Calculated properties

## CoPt<sub>2</sub>Ni in P2/m, +2.4% biaxial strain in the (001) plane, other dimensions held
HSE12 results
net spin moment: 0.9 μ_B/atom

## RbBrF in I4/mmm
PBEsol results
minimum optical phonon frequency ω<sub>min</sub> at the Γ point (imaginary modes negative): 43.10 1/cm
average ε<sub>∞</sub>: 2.864
long-wavelength refractive index n<sub>∞</sub> averaged over polarisation directions: 1.692
refractive index difference n<sub>e</sub> − n<sub>o</sub>: 0.436

## NaBaTeF in P4/nmm
PBEsol results
static dielectric constant κ: 11

## niobium(IV) selenide in P4<sub>2</sub>/mnm, at 2.5 GPa
HSE06 results
atomic volume: 22 A^3/atom
lab value: NbSe2 (P-6m2) at ambient pressure: volume 21.56 Å³/atom (diffraction)

## CePdSb in P63/mmc
PBEsol results
remark: without LO-TO splitting
highest phonon wavenumber at q = 0 (without LO–TO splitting): 201 1/cm

## LuScZnIn in I4/mmm, +1.5% biaxial strain in the (110) plane
PBEsol results
minimum optical phonon frequency ω<sub>min</sub> at the Γ point (imaginary modes negative): 66.10 1/cm

## CrWPt10 in I4/mmm
PBEsol+DMFT results
largest local d moment surviving at long times in the paramagnet: 1.172 μB
instantaneous d-shell moment (maximum over sites): 2.311 μB
quasiparticle mass enhancement 1/Z: 1.258

## scandium sesquiselenide in Immm, +1% uniaxial strain along [010]
PBEsol on HSE06 bands with spin–orbit coupling results
spherically averaged electron mobility μ<sub>n</sub> (300 K): 85.73 cm²/Vs
μ<sub>e</sub> along the stress axis at 300 K: 35.29 cm²/Vs
average μ<sub>e</sub> perpendicular to the stress direction at T = 300 K: 111.0 cm²/Vs
hole mobility at 300 K averaged over x, y and z: 150.6 cm²/Vs
longitudinal hole mobility μ<sub>h</sub> (along the stress, T = 300 K): 129.3 cm²/Vs
mean hole mobility transverse to the applied stress at 300 K: 161.2 cm²/Vs

## Ti2VGeSi5 in C2
PET-MAD-S 1.6 (machine-learned potential) results
shear modulus (VRH average): 118.4 GPa
Young's modulus (Voigt–Reuss–Hill average): 277.4 GPa
Poisson's ratio ν<sub>H</sub> in the Hill approximation: 0.171
longitudinal acoustic velocity (polycrystalline average): 7.841 km/s
polycrystalline transverse sound velocity: 4.939 km/s
Debye temperature Θ<sub>D</sub> from the average sound velocity: 676.9 K

## Sc<sub>6</sub>AlN<sub>7</sub> in I4/mmm
PBEsol results
minimum optical phonon frequency ω<sub>min</sub> at the Γ point (imaginary modes negative): 19.64 1/cm

## TiNbNi2Zn2 in P-3m1, at 5 GPa
PET-OMAD-S (machine-learned potential) results
minimum optical phonon frequency ω<sub>min</sub> at the Γ point (imaginary modes negative): 94.10 1/cm

## GaAs in P42/mnm, +3.6% biaxial strain in the (001) plane, other dimensions held
Tersoff (force field) results
remark: without LO-TO splitting
highest phonon wavenumber at q = 0 (without LO–TO splitting): 366 1/cm
lab value: unstrained GaAs (F-43m): highest zone-centre phonon 269.1 cm⁻¹ (polycrystal, 295 K, micro-Raman)

## CsMg<sub>2</sub>Cd<sub>2</sub>As<sub>3</sub> in Pmmm
PBEsol results
remark: doubtful
average ε<sub>∞</sub>: 10.74
lattice thermal conductivity at 300 K, averaged over x, y and z: 1.401 W/(m K)
κ<sub>l</sub>,avg (300 K, no isotope scattering): 1.411 W/(m K)
long-wavelength refractive index n<sub>∞</sub> averaged over polarisation directions: 3.277

## 15R-carborundum, -0.8% biaxial strain in the (11-20) plane
vdW-DF3-opt2 results
computed band gap: 1.9 eV
lab value: unstrained SiC (15R, R3m): band gap 3.0 eV (indirect)

## InAl5P6 in R3
PET-OMat-S (machine-learned potential) results
atomic volume: 22 A^3/atom

## Rb<sub>2</sub>HfClBr<sub>5</sub> in I4mm
HSE06+BSE results
ground-state direct-exciton binding energy: 1.302 eV
lowest bright exciton energy: 3.342 eV
n<sub>BSE</sub>(589 nm): 2.042

## Ag<sub>3</sub>CuAu<sub>2</sub>Sn<sub>2</sub> in Amm2
MS-PBEl results
computed band gap: 0.0 eV

## KNa<sub>2</sub>PO<sub>3</sub>S in Cm, -1.5% biaxial strain in the (001) plane, other dimensions held
HSE06 results
computed smallest valence-to-conduction band gap at the same k-point: 5.849 eV

## KO<sub>2</sub>Cl in Cmcm
r2SCAN results
E<sub>form</sub>: -0.8 eV/atom

## LaLiSTe in R-3m, +1.5% biaxial strain in the (10-10) plane, other dimensions held
HSE06 results
minimum optical phonon frequency ω<sub>min</sub> at the Γ point (imaginary modes negative): 52.75 1/cm

## Ba<sub>2</sub>Sc<sub>2</sub>O<sub>5</sub> in P4/mmm, at 9 GPa
HSE06 results
minimum optical phonon frequency ω<sub>min</sub> at the Γ point (imaginary modes negative): 96.09 1/cm

## La<sub>3</sub>RhAl<sub>3</sub>Ge<sub>2</sub> in P-62m
PET-MAD-S 1.6 (machine-learned potential) results
E<sub>form</sub>: -0.9 eV/atom

## Cd<sub>2</sub>STe in Pmn2<sub>1</sub>, at 1.5 GPa
PBEsol results
minimum optical phonon frequency ω<sub>min</sub> at the Γ point (imaginary modes negative): 28.30 1/cm

## Rb<sub>2</sub>AuCl in P4/mmm
HSE06 results
atomic volume: 34 A^3/atom

## YScIn2N4 in P4mm
r2SCAN results
minimum optical phonon frequency ω<sub>min</sub> at the Γ point (imaginary modes negative): 103.5 1/cm

## CdIn<sub>2</sub>GeO<sub>6</sub> in R-3
TM results
atomic volume: 12 A^3/atom

## scheelite strontium tungsten oxide, +0.8% uniaxial strain along [110]
HSE06 results
computed band gap: 6.1 eV

## Mn<sub>3</sub>Pb in P4mm
PBEsol results
electronic density of states near the Fermi level (within about 0.4 eV): 0.925 states/eV per atom
shear modulus (VRH average): 57.09 GPa
Young's modulus (Voigt–Reuss–Hill average): 145.4 GPa
elastic tensor component C<sub>11</sub>: 154.3 GPa
elastic tensor component C<sub>12</sub>: 93.07 GPa
elastic tensor component C<sub>13</sub>: 81.21 GPa

## YZr3Al8 in P3m1
PBEsol results
elastic tensor component C<sub>33</sub>: 201.2 GPa
elastic tensor component C<sub>44</sub>: 84.24 GPa
Poisson's ratio ν<sub>H</sub> in the Hill approximation: 0.186
longitudinal acoustic velocity (polycrystalline average): 7.084 km/s
polycrystalline transverse sound velocity: 4.398 km/s
Debye temperature Θ<sub>D</sub> from the average sound velocity: 551.6 K

## GST-124 in R3m, +2% biaxial strain in the (0001) plane
r²SCAN+rVV10 results
lattice parameter a: 4.307 Å
cell parameter along the c axis: 42.14 Å
calculated density: 6.082 g/cc
⟨d<sub>NN</sub>⟩: 2.984 Å
shortest center-to-vertex distance in the Sb coordination polyhedron: 3.003 Å
distance from antimony to the furthest atom in its first coordination sphere: 3.188 Å
lab value: unstrained GeSb2Te4 (stable, layered, R-3m): density 6.467 g/cm³ (calculated from lattice parameters)

## Cu<sub>4</sub>TiTe<sub>3</sub>S in Cm
PBEsol results
E<sub>form</sub>: -0.3 eV/atom

## BaSrNb<sub>2</sub>O<sub>6</sub> in Fm-3m, at 10 GPa
AM05 results
remark: without LO-TO splitting
highest phonon wavenumber at q = 0 (without LO–TO splitting): 807 1/cm